DFT results

- CrB-type BNi: SCAN heat of formation -0.25 eV/atom [measured: formation enthalpy = -46 kJ/mol (quoted from thermochemical reference data)]